First-principles data

| formula | symmetry | system | theory | remark | result | experimental value |
|---|---|---|---|---|---|---|
| Mg2SnGeN4 | Pmn21 | -1.5% uniaxial strain along [100] | PBEsol | - | minimum optical phonon frequency ω_min at the Γ point (imaginary modes negative) 98.85 1/cm; average electronic part of the relative permittivity 5.619; long-wavelength refractive index n_∞ averaged over polarisation directions 2.370 | - |
| GaB3Sb3As | Pmm2 | - | r2SCAN | - | heat of formation 0.19 eV/atom | - |
| Al6PAs5 | C222 | - | LDA | - | hole eff. mass (directional harmonic avg.) 0.255 m₀ | - |
| FrCsAgInCl6 | F-43m | - | HLE16 | doubtful | hole eff. mass (directional harmonic avg.) 0.924 m₀ | - |
| Mg2BiSbO6 | R-3 | - | PBEsol | - | C33 202.0 GPa; C44 60.84 GPa; Poisson's ratio (Voigt–Reuss–Hill average) 0.272; speed of sound (longitudinal, polycrystalline) 6.073 km s⁻¹; aggregate shear-wave velocity V_S 3.401 km s⁻¹; θ_D from the mean sound velocity 476.7 K | - |
| spinel magnesium orthogermanate | - | - | PBEsol | - | volume 10.1 Å³ per atom | volume 10.01 Å³/atom (diffraction) |
| hexagonal Mn3Sn | - | - | PBEsol | - | magnetization M 1.24 μ_B/atom | - |
| W2Mo2Te5Se3 | Pm | - | r²SCAN+rVV10 | doubtful: two programs disagree under rVV10 | CBM effective mass 0.73 m₀ | - |
| VSnO4 | Cmmm | - | PBEsol+SOC | - | magnetization M 0.17 μ_B/atom | - |
| TiS | P63/mmc | -1.6% biaxial strain in the (10-10) plane | PBEsol | - | minimum optical phonon frequency ω_min at the Γ point (imaginary modes negative) 261.6 1/cm | - |
| HfCoNiSi3 | R3m | at 2 GPa | PET-OMat-S (machine-learned potential) | without LO-TO splitting | highest optical phonon frequency at Γ 343 1/cm | - |
| Sn3Si4C3 | R3m | +3% biaxial strain in the (0001) plane, other dimensions held | PET-OMat-S (machine-learned potential) | - | strain energy per atom 16.81 meV per atom; mean in-plane normal stress in the tension-positive convention 4.605 GPa | - |
| TaNi3Al2 | P4/mmm | on the lattice of TaIr3Al2 | HSE06 | - | theoretical energy gap 0.00 eV | - |
| HfTiCSb | P-6m2 | on the lattice of HfZrCSb | r²SCAN+D3(BJ)-ATM+SOC | - | average DOS within approximately ±0.2 eV of the Fermi level 0.605 states/eV per atom | - |
| MoSe2 | Pa-3 | - | HSE06 | - | volume 20.6 Å³ per atom | - |
| Ir2Hg5 | C2/m | - | PET-OMAD-S (machine-learned potential) | - | incompressibility 97 GPa | - |
| HfIn2 | P4/mmm | - | TM | - | average DOS within approximately ±0.2 eV of the Fermi level 0.683 states/eV per atom; ⟨v_F⟩ 5.423 10⁵ m/s | - |
| PbBiO2F | P21/m | +1.5% uniaxial strain along [001] | r2SCAN | without LO-TO splitting | highest optical phonon frequency at Γ 486 1/cm | - |
| AcAg2BS4 | I222 | -1.2% uniaxial strain along [100] | PET-OMat-S (machine-learned potential) | without LO-TO splitting | highest optical phonon frequency at Γ 615 1/cm | - |
| Cs3RbAu2P2 | Pm | -1.5% biaxial strain in the (001) plane | PBEsol | - | minimum optical phonon frequency ω_min at the Γ point (imaginary modes negative) 37.57 1/cm | - |
| Mg6ZrSn | Amm2 | - | PBEsol | doubtful | average DOS within approximately ±0.2 eV of the Fermi level 0.592 states/eV per atom | - |
| RuC2 | Immm | - | PBEsol | - | volume 8.9 Å³ per atom | - |
| MgCdZn3Se5 | Imm2 | - | LDA | - | heat of formation -0.74 eV/atom | - |
| Ba3BeN2O | P4/mmm | - | PBEsol | - | heat of formation -1.27 eV/atom | - |
| MgCu6In | P-6m2 | - | PBEsol | - | incompressibility 122 GPa | - |
| Mg4Zn3O7 | I4/mmm | -4.5% biaxial strain in the (001) plane | r2SCAN | - | volume 9.0 Å³ per atom | - |
| Ni3Rh | Pm-3m | - | r2SCAN | - | minimum optical phonon frequency ω_min at the Γ point (imaginary modes negative) 174.8 1/cm | - |
| Y4Cu3Ir | Im-3m | - | optB88-vdW | doubtful: it includes the strain energy of another functional's geometry | heat of formation -0.48 eV/atom | - |
| TaNb2Ti2N5 | P3m1 | - | PBEsol | - | ρ(300 K) 34.9 uOhm cm | - |
| Hf3S4Te2 | C2/m | -2% biaxial strain in the (100) plane | mBEEF | - | average DOS within approximately ±0.2 eV of the Fermi level 0.136 states/eV per atom | - |
| TiRuRhAl | F-43m | - | PET-OMAD-S (machine-learned potential) | - | Hill shear modulus 116.8 GPa; Young's modulus E in the Hill approximation 294.7 GPa; C11 371.6 GPa; C12 122.5 GPa; C44 112.0 GPa; Poisson's ratio (Voigt–Reuss–Hill average) 0.261 | - |
| AsTaO4 | Cmc21 | - | PBEsol | - | theoretical E_g (direct) 3.018 eV | - |